First-principles data

When Cr2 Cu1 O4 (Fd-3m, No. 227) is calculated with DFT (LDA) (remark: doubtful), the D(E) averaged from about 0.4 eV below to about 0.4 eV above E_F is 0.529 states/eV per atom and the spin polarisation near the Fermi level is 97.57 %.
We ran DFT (LDA) on PbSnTe2 (R-3m) (remark: doubtful: the gap is so narrow that the bands may be crossed or inverted) and found that its calculated band gap E_g is 0.14 eV.
When Al2 B1 Ga1 P4 (Pm, No. 6) (biaxially strained by -1% in the (001) plane) is calculated with GFN1-xTB (tight binding), the E(ε) − E(0) is 1.529 meV/atom and the mean in-plane stress σ_∥ (positive = tensile) is -1.294 GPa.
We ran DFT (LDA) on ordered Si0.5Ge0.5 (Pmma, No. 51) and found that its shear sound speed (polycrystalline) is 3.775 km s⁻¹ and its Θ_D (elastic) is 449.3 K.
When anti-CdCl2-type Cs2O is calculated with HSE06@PBE, the calculated min. direct gap is 2.885 eV. In the lab, Cs2O (R-3m) shows a smallest direct gap of 2.2 eV (powder, 4.2 K, optical absorption).
We ran DFT-r2SCAN on Mo1 O6 Sr2 Ti1 (P4/mmm, No. 123) (remark: doubtful: it includes the strain energy of another functional's geometry) and found that its formation enthalpy is -3.05 eV per atom.
We ran DFT-r2SCAN on ordered Ge0.75Si0.25 (P-4m2, No. 115) and found that its Hill shear modulus is 59.16 GPa, its polycrystalline Young's modulus (Hill) is 141.6 GPa, its C11 is 164.9 GPa, its C12 is 20.53 GPa and its C13 is 47.80 GPa.
When Pb2ZrTiO6 (P4/mmm) (started as P4/mmm) is calculated with rSCAN, the hole eff. mass (directional harmonic avg.) is 0.471 mₑ.
When Ga1 In5 N6 (P31m, No. 157) is calculated with DFT-r2SCAN, the C33 is 250.4 GPa, the C44 is 56.68 GPa, the ν (Hill average) is 0.313, the empirically predicted hardness H_V is 9.577 GPa, the polycrystalline P-wave velocity is 5.847 km s⁻¹ and the shear sound speed (polycrystalline) is 3.053 km s⁻¹.
When Ba3 O9 Ru1 Ti2 (P4/mmm, No. 123) is calculated with DFT (LDA) (remark: doubtful), the magnetic moment is 0.00 μB/atom.
We ran DFT (LDA) on β-Sn3N4 (remark: doubtful: the gap is so narrow that the bands may be inverted) and found that its electron band mass is 0.10 mₑ.
We ran optB86b-vdW on Si8 Ti3 V1 (C222, No. 21) and found that its formation enthalpy is -0.54 eV per atom.
We ran DFT-r2SCAN on a two-dimensional (2D) nanosheet of Bi2 S1 Se1 Te1 (both in-plane lattice constants changed by -0.75%) (remark: without LO-TO splitting) and found that its highest optical phonon frequency at Γ is 234 cm-1.
When ordered Sc0.75Ga0.25N (R-3m, No. 166) is calculated with LDA (VWN), the hole eff. mass (directional harmonic avg.) is 0.690 mₑ.
When NiTiSb (F-43m) is calculated with DFT-PBEsol, the lowest q = 0 optical phonon frequency ν_opt (minus sign if imaginary) is 214.0 cm-1.
When BaCaSi4 (P-3m1) is calculated with DFT-PBE, the D(E) averaged from about 0.2 eV below to about 0.2 eV above E_F is 0.251 states/eV per atom, the Hill shear modulus is 34.63 GPa, the polycrystalline Young's modulus (Hill) is 85.97 GPa, the C11 is 124.7 GPa, the C12 is 46.34 GPa and the C13 is 28.90 GPa.
We ran optB88-vdW on tetragonal ZrO2 (biaxially strained by +3.6% in the (001) plane) (remark: without LO-TO splitting) and found that its highest optical phonon frequency at Γ is 608 cm-1. In experiments on unstrained ZrO2 (tetragonal, P42/nmc), the highest zone-centre phonon is 648 cm⁻¹ (powder, Raman spectroscopy).
We ran PBE+D3(BJ) on In2SeS (P-6m2) (remark: without LO-TO splitting) and found that its highest optical phonon frequency at Γ is 273 cm-1.
When ordered PbSe0.5Te0.5 (P-4m2, No. 115) is calculated with DFT-PBE, the density is 5.738 g/cm³, the mean nearest-neighbour (NN) spacing is 3.037 Å, the a-axis length is 5.033 Å, the lattice parameter c is 7.093 Å and the average of the 4 shortest interatomic distances from the Pb site is 3.081 Å.
When Ba3 O9 Ti2 Zr1 (Cmmm, No. 65) (biaxially strained by -2.4% in the (001) plane) is calculated with revTPSS, the electron band mass is 0.61 mₑ.
We ran DFT-PBEsol on Co3 Cu3 Sn2 (Pmm2, No. 25) and found that its a-axis length is 4.244 Å, its length of lattice vector b is 5.335 Å, its lattice parameter c is 4.559 Å, its density is 9.732 g/cm³, its mean nearest-neighbour (NN) spacing is 2.550 Å and its minimum first-shell distance around Co is 2.532 Å.
When Co2Pd3Ni3Ge8 (Pm) is calculated with SevenNet-0 (machine-learned potential), the formation enthalpy is -0.33 eV per atom.
When ordered Sc1.5Al1.5YN4 (Cm, No. 8) is calculated with DFT-PBE, the formation enthalpy is -1.41 eV per atom.
When Fe2 Pd1 (Fmmm, No. 69) is calculated with DFT-PBE, the D(E) averaged from about 0.2 eV below to about 0.2 eV above E_F is 0.879 states/eV per atom, the average band velocity magnitude at E_F is 3.322 10⁵ m/s, the spin polarisation near the Fermi level is -62.58 % and the largest on-site spin moment is 2.790 μB.